{"formula": "CoSi3P3", "sg": "P21", "xc": "DD-r2SCANH", "calculated energy gap [eV]": 1.78, "expt.": "band gap = 1.46 eV (powder, diffuse reflectance)"}
{"formula": "monoclinic Zn₂Ta₂O₇", "sg": "C2/m, No. 12", "xc": "DD-r2SCANH with spin-orbit coupling", "calculated energy gap [eV]": 6.38}